{"compound": "rhombohedral LaBr2I", "space_group": "R-3m", "method": "vdW-DF-cx", "remark": "doubtful: the cell is unstable against strain in DFT", "elastic modulus C11 [GPa]": 49.78, "elastic modulus C12 [GPa]": 56.56, "elastic modulus C13 [GPa]": 9.91, "elastic modulus C33 [GPa]": 19.35, "elastic modulus C44 [GPa]": 9.98}
{"compound": "monoclinic HgGa2PbCl4", "space_group": "C2/m", "method": "DFT-PBEsol", "transverse elastic wave velocity in the polycrystal [km s⁻¹]": 1.266, "Debye temperature ΘD from the average sound velocity [K]": 142.3}
{"compound": "rhombohedral La2NiGa", "space_group": "R3m", "method": "DFT-PBEsol", "volume per atom [Å^3/atom]": 22.8}
{"compound": "defect chalcopyrite zinc thiogallate", "space_group": "I-4", "method": "DFT-r2SCAN", "volume per atom [Å^3/atom]": 20.9}
{"compound": "trigonal TiMo3N4", "space_group": "P-3m1", "method": "MACE-MPA-0 (machine-learned potential)", "formation energy from the elements [eV atom⁻¹]": -0.71}
{"compound": "tetragonal Ag2UO4", "space_group": "I4/mmm", "method": "DFT-HSE06", "calculated electronic band gap [eV]": 2.56}
{"compound": "4H-zinc sulfide", "system": "+3.6% isotropic strain within the (0001) plane", "method": "PET-OMat-S (machine-learned potential)", "directionally averaged lattice thermal conductivity κL at 300 K [W/m-K]": 13.63, "κL perpendicular to c at 300 K [W/m-K]": 13.65, "c-axis lattice thermal conductivity at 300 K [W/m-K]": 13.59, "lattice thermal conductivity (κxx + κyy + κzz)/3 at 300 K with one isotope per element [W/m-K]": 14.10, "observed": "unstrained ZnS (F-43m): thermal conductivity 27 W/(m K) (300 K), thermal conductivity 27 W/(m K) (m-ZnS grade); unstrained ZnS (wurtzite, P63mc): thermal conductivity 27 W/(m K) (in the basal plane)"}
{"compound": "orthorhombic ordered Mg0.5Cd0.5Se0.25Te0.75", "space_group": "Amm2", "method": "DFT-PBEsol", "transverse elastic wave velocity in the polycrystal [km s⁻¹]": 1.661, "Debye temperature ΘD from the average sound velocity [K]": 175.2}
{"compound": "Cd2Y", "space_group": "Fd-3m", "method": "mBEEF", "DOS near EF (about ±0.2 eV) [states/eV per atom]": 0.785}
{"compound": "hexagonal WPt5", "space_group": "P-62m", "system": "+1% [1-100] uniaxial strain", "method": "SevenNet-0 (machine-learned potential)", "remark": "without LO-TO splitting", "top zone-centre optical mode [cm^-1]": 126}
{"compound": "monoclinic zinc metavanadate (ZnV2O6)", "space_group": "C2", "method": "DFT (LDA)", "calculated electronic band gap [eV]": 2.49, "observed": "ZnV2O6 (C2/m): band gap 2.09 eV (powder, diffuse reflectance)"}
{"compound": "orthorhombic VRuPdAu", "space_group": "Pmmm", "method": "DFT-PBEsol", "Hill-averaged Poisson ratio": 0.295, "polycrystalline longitudinal elastic wave velocity vl [km s⁻¹]": 5.407, "transverse elastic wave velocity in the polycrystal [km s⁻¹]": 2.914, "Debye temperature ΘD from the average sound velocity [K]": 398.9}
{"compound": "rhombohedral YInS2", "space_group": "R-3m", "method": "DFT-PBEsol", "calculated electronic band gap [eV]": 0.88}
{"compound": "rhombohedral WGa2", "space_group": "R-3m", "method": "BEEF-vdW", "DOS near EF (about ±0.2 eV) [states/eV per atom]": 0.693}
{"compound": "beta-Al2TiO5", "space_group": "Cmcm", "system": "+1.5% biaxial strain in the (100) plane", "method": "rigid-ion Morse (force field)", "remark": "doubtful: it relaxed to a cell whose proportions differ from the given one's by over 8%", "energy relative to the unstrained structure [meV/atom]": 2.736, "half-trace of the in-plane stress tensor (compression negative) [GPa]": 2.749}
{"compound": "hexagonal Ta3In", "space_group": "P6_3/mmc", "method": "DFT-r2SCAN", "crystal density [g/cc]": 14.50, "average nearest-neighbor distance [Å]": 2.885, "lattice parameter a [Å]": 5.995, "c [Å]": 4.839, "mean distance between the tantalum site and the 12 closest atoms [Å]": 2.978}
{"compound": "monoclinic magnesium sesquicarbide (Mg2C3)", "space_group": "C2/m", "system": "+1.5% isotropic strain within the (100) plane", "method": "DFT-r2SCAN", "energy relative to the unstrained structure [meV/atom]": 2.083, "half-trace of the in-plane stress tensor (compression negative) [GPa]": 1.994}
{"compound": "orthorhombic ordered Nb0.5Ta0.5W0.5Mo0.5", "space_group": "Pmmm", "method": "DFT-r2SCAN", "crystal density [g/cc]": 13.74, "average nearest-neighbor distance [Å]": 2.789, "lattice parameter a [Å]": 3.221, "b-axis lattice constant [Å]": 4.554, "c [Å]": 4.561, "mean distance between the niobium site and the 8 closest atoms [Å]": 2.790, "observed": "Nb0.5Ta0.5W0.5Mo0.5 (bcc, Im-3m): density 13.75 g/cm³ (as-cast, near-equiatomic)"}
{"compound": "β-molybdenum digermanide", "system": "shear strain of +4.5% between the [001] and [100] directions", "method": "PET-MAD-S 1.6 (machine-learned potential)", "energy relative to the unstrained structure [meV/atom]": 14.63, "shearing stress [GPa]": 6.978}
{"compound": "Zn2SnSe2S2", "space_group": "C2", "method": "SG4", "calculated electronic band gap [eV]": 1.17}
{"compound": "rhombohedral NaZr2BiTe2", "space_group": "R-3m", "system": "P = 4.5 GPa", "method": "DFT-PBEsol", "minimum optical phonon frequency ω_min at the Γ point (imaginary modes negative) [cm^-1]": 81.13}
{"compound": "orthorhombic ordered Hg0.25Mg0.75S0.25Te0.75", "space_group": "Amm2", "method": "DFT-r2SCAN", "remark": "without LO-TO splitting", "top zone-centre optical mode [cm^-1]": 322}
{"compound": "tetragonal VAu3Cu2", "space_group": "P4/mmm", "method": "DFT-PBEsol", "remark": "not the ground state; doubtful", "basal-plane ρλ [10⁻¹⁶ Ω m²]": 7.723, "ρ0 × λ (∥ c) [10⁻¹⁶ Ω m²]": 11.81, "Hill-averaged Poisson ratio": 0.390, "polycrystalline longitudinal elastic wave velocity vl [km s⁻¹]": 4.004, "transverse elastic wave velocity in the polycrystal [km s⁻¹]": 1.702, "Debye temperature ΘD from the average sound velocity [K]": 235.3}
{"compound": "rhombohedral KNS3", "space_group": "R3m", "method": "DFT-r2SCAN", "volume per atom [Å^3/atom]": 24.2}
{"compound": "monoclinic ordered SnS0.75Se0.25", "space_group": "C2/m", "method": "DFT-PBEsol", "calculated electronic band gap [eV]": 0.00, "observed": "SnS0.75Se0.25 (alloy, orthorhombic, Pnma): smallest direct gap 1.2 eV (film, UV-Vis transmission)"}
{"compound": "Mo2W5", "space_group": "R-3m", "method": "PET-OMAD-S (machine-learned potential)", "remark": "without LO-TO splitting", "top zone-centre optical mode [cm^-1]": 227}
{"compound": "rhombohedral RaBaSe2", "space_group": "R-3m", "method": "DFT-PBEsol", "remark": "doubtful: two programs disagree under PBEsol", "hole eff. mass (directional harmonic avg.) [m_0]": 0.454}
{"compound": "orthorhombic ordered Sc0.25Ga0.5Al0.25N", "space_group": "Amm2", "system": "-0.75% [100] uniaxial strain", "method": "DFT-r2SCAN", "energy relative to the unstrained structure [meV/atom]": 0.574, "σ_uniaxial (tensile > 0) [GPa]": -1.942}
{"compound": "cubic LiNi2Si", "space_group": "Fm-3m", "method": "WC", "volume per atom [Å^3/atom]": 10.3}
{"compound": "tetragonal SrIn2Se4", "space_group": "I422", "method": "DFT-r2SCAN", "crystal density [g/cc]": 5.063, "average nearest-neighbor distance [Å]": 2.713, "lattice parameter a [Å]": 7.866, "c [Å]": 6.712, "mean distance between the strontium site and the 8 closest atoms [Å]": 3.341}
{"compound": "AlBr2", "space_group": "C2/m", "system": "on the lattice of GaBr2", "method": "r2SCAN+D3(BJ)", "minimum optical phonon frequency ω_min at the Γ point (imaginary modes negative) [cm^-1]": 30.62}
{"compound": "Sc4Zr2In2ON", "space_group": "I4/mmm", "method": "vdW-DF2", "volume per atom [Å^3/atom]": 19.0}